crystal; symmetry; system; method; bulk modulus B0 [GPa]; experiment
SrCu2S2; I4/mmm; on the lattice of BaCu2S2; PET-OMat-S (machine-learned potential); 51; -
Mg3CdZn4O8; Pm; -; SevenNet-l3i5 (machine-learned potential); 118; -
VTaNb2N4; P4/mmm; -; SevenNet-0 (machine-learned potential); 201; -
Sr2RuSnO6; P4/mmm; -; SevenNet-l3i5 (machine-learned potential); 153; -
NiNbO4; P2/c; -; CHGNet 0.3.0 (machine-learned potential); 79; -
MgO; F-43m; same cell size and shape as ZnO; LDA; 139; unstrained MgO (phase not stated): bulk modulus 160 GPa (single crystal, adiabatic, Birch-Murnaghan fit, shock-wave Hugoniot)
SnSi4; C2/m; on the lattice of GeSi4; PET-OMat-S (machine-learned potential); 106; -
MgSc; Pm-3m; same cell size and shape as MgAg; PBEsol; 112; -
ReSSe; P-6m2; -; PBE+D3(BJ); 36; -
B2 RhIn; -; -; PBE; 150; -
SrCd3Se4; Pm-3m; -; PET-OMat-S (machine-learned potential); 53; -
Ir2Au2Ga3Sn3; Pm; -; PET-MAD-S 1.6 (machine-learned potential); 97; -
SrBr2; Fm-3m; on the lattice of SrCl2; MACE-MPA-0 (machine-learned potential); 67; -
W3HfS8; P-6m2; -; GFN1-xTB (tight binding); 58; -
YAgMg; P-62m; -; r²SCAN; 53; -
rock-salt VN; -; -; GFN1-xTB (tight binding); 158; VN (Fm-3m): bulk modulus 267.7 GPa (film, from elastic constants measured by line-focus acoustic microscopy)